According to PBE, BaAl2ZrO6 (R32) has a cell volume per atom of 11.1 A^3/atom.
At the PBEsol level, tetragonal B$_7$N$_6$P (I$\bar{4}$m2) (ε$_{biax}$ = +2.25% in the (001) plane) shows a cell volume per atom of 6.8 A^3/atom.
At the WC level, orthorhombic TiTaWMo (Cmm2) (ε$_{biax}$ = +1.6% in the (010) plane) shows a cell volume per atom of 16.3 A^3/atom.
According to SevenNet-0 (machine-learned potential), cubic KTl$_2$Bi (Fm$\bar{3}$m) has a cell volume per atom of 34.1 A^3/atom.
According to PET-OMAD-S (machine-learned potential), monoclinic SnGeSi$_4$N$_8$ (Pm) has a cell volume per atom of 11.6 A^3/atom.
At the PBE level, ZnPtAgGa (F-43m) shows a cell volume per atom of 15.9 A^3/atom.
According to PBEsol, A15 Mo3Ge (Pm-3n) has a cell volume per atom of 14.8 A^3/atom.
In experiments on HfB2 (P6/mmm), the volume is 9.90 Å³/atom (diffraction). At the PET-OMat-S (machine-learned potential) level, AlB2-type HfB2 (P6/mmm) shows a cell volume per atom of 10.0 A^3/atom.
At the PBE level, rhombohedral Co$_3$Pt$_3$Ni$_2$ (R3m) shows a cell volume per atom of 13.1 A^3/atom.
According to PBEsol, tetragonal ordered CdS$_{0.5}$Se$_{0.5}$ (P$\bar{4}$m2) (ε$_{biax}$ = -3% in the (001) plane) has a cell volume per atom of 26.0 A^3/atom.
At the r2SCAN level, monoclinic Hf$_2$ZrTiSi$_4$ (Pm) (ε$_{biax}$ = +0.8% in the (010) plane) shows a cell volume per atom of 16.8 A^3/atom.
Measurements on unstrained K2Te3 (Pnma) find a volume of 37.70 Å³/atom (diffraction). At the PBEsol level, orthorhombic K$_2$Te$_3$ (potassium tritelluride) (Pnma) (ε$_{biax}$ = +2.25% in the (001) plane) shows a cell volume per atom of 37.0 A^3/atom.
At the PET-OMat-S (machine-learned potential) level, TiMoN2 (P-6m2) (-2% biaxial strain in the (10-10) plane) shows a cell volume per atom of 9.7 A^3/atom.
At the MACE-MPA-0+D3(BJ) (machine-learned potential) level, ZrTiS4 (P-3m1) (-2.4% biaxial strain in the (0001) plane) shows a cell volume per atom of 19.9 A^3/atom.
At the PBEsol level, tetragonal LuMn$_2$Si$_2$ (I4/mmm) shows a cell volume per atom of 14.6 A^3/atom.
In experiments on Ca2TiSiO6 (Fm-3m), the volume is 10.17 Å³/atom (diffraction). At the SevenNet-l3i5+D3(BJ) (machine-learned potential) level, tetragonal Ca$_2$TiSiO$_6$ (P4/mmm) shows a cell volume per atom of 10.4 A^3/atom.